First-principles data

vdW-DF2 gives HgNi (Pm-3m) (-2.25% biaxial strain in the (001) plane) an average volume per atom of 18 Å³ per atom. Experiment gives unstrained HgNi (P4/mmm) a volume of 13.98 Å³/atom (diffraction).

vdW-DF3-opt2 gives In2Ga4PAs5 (P3m1, No. 156) an average volume per atom of 24 Å³ per atom.

PBEsol gives LaZnAuAg (R3m, No. 160) an average volume per atom of 22 Å³ per atom.

PBEsol gives GaPO2Se2 (P1, No. 1) an average volume per atom of 21 Å³ per atom.